At the rev-vdW-DF2 level, YAl5N6 in P-3m1 (P = 4 GPa) shows a computed band gap of 0.21 eV.

At the HSE level, Sn2GeSiO8 in Cmmm shows a computed band gap of 2.85 eV.

According to HSEsol+SOC, GaAlN2 in P3m1 has a computed band gap of 4.12 eV.

According to HSEsol, H4MgO2Cl2 in C2/m has a computed band gap of 6.70 eV.

Measurements on unstrained MgTiO3 (geikielite, R-3) find a band gap of 3.7 eV. At the GGA-PBE level, magnesium titanium trioxide in C2/m (+1% equibiaxial strain in (001)) shows a computed band gap of 2.76 eV.

At the r²SCAN level, AgLaO2 in I4_1/amd (with the lattice vectors of AgNdO2) shows a computed band gap of 0.63 eV.

At the LDA level, Nb4IrCu3 in P4/mmm shows a computed band gap of 0.00 eV.

According to WC, Ge2BiInS5 in P3m1 has a computed band gap of 0.68 eV.

When La2O3 (P-3m1) is measured, the band gap is 5.8 eV (hexagonal). At the r²SCAN level, hexagonal La2O3 in P-3m1 shows a computed band gap of 4.28 eV.

According to GLLB-SC, hafnium(IV) chloride in P2/c has a computed band gap of 6.26 eV.

Experiment gives unstrained GaSe (P63/mmc) a band gap of 2.0 eV. According to HSE06@PBE, β-GaSe in P63/mmc (+1.12% shear strain between [1-100] and [0001]) has a computed band gap of 1.60 eV.

At the GGA-PBE level, Sn3SiC4 in P-43m (+1.5% equibiaxial strain in (001)) shows a computed band gap of 1.47 eV.